Computed values

When ordered Cd$_{0.5}$Zn$_{0.5}$Sn$_{0.5}$Ge$_{0.5}$Se$_2$ (space group Pm) is calculated with GGA-PBEsol, the volume is 25 Å³/atom.
We ran r²SCAN on Al$_3$P$_2$Sb (space group I$\bar{4}$m2) and found that its volume is 23 Å³/atom.
We ran LDA on iron(II) telluride (space group P6$_3$/mmc) (remark: doubtful) and found that its volume is 18 Å³/atom. When it is measured, the volume is 17.67 Å³/atom (diffraction).
We ran PET-OMat-S (machine-learned potential) on In$_3$BiTe$_4$ (space group I4/mmm) and found that its volume is 33 Å³/atom.
When Mg4LaAg (space group P4/mmm) is calculated with HISS, the volume is 24 Å³/atom.
We ran MACE-MPA-0 (machine-learned potential) on ordered Hg$_{0.25}$Zn$_{0.75}$S$_{0.25}$Te$_{0.75}$ (space group P3m1) (under biaxial strain of +2.4% in the (10$\bar{1}$0) plane) and found that its volume is 30 Å³/atom.
When AgI$_3$ (space group R$\bar{3}$m) is calculated with PET-MAD-S 1.6 (machine-learned potential), the volume is 40 Å³/atom.
When zinc gallate (space group Imma) is calculated with HSE06, the volume is 10 Å³/atom.
We ran GGA-PBEsol on ordered Cd$_{0.25}$Zn$_{0.75}$Te$_{0.75}$S$_{0.25}$ (space group Amm2) and found that its volume is 27 Å³/atom.
When Cs3Rb2LiSb2 (space group R-3m) is calculated with r²SCAN, the volume is 44 Å³/atom.
We ran optPBE-vdW on Pd$_2$B (space group Pnnm) and found that its volume is 13 Å³/atom. In experiments on Pd2B (Pnnm), the volume is 12.47 Å³/atom (diffraction).
We ran MACE-MPA-0 (machine-learned potential) on Ca$_3$AlO (space group Pm$\bar{3}$m) (uniaxially strained by -0.5% along [110]) and found that its volume is 23 Å³/atom.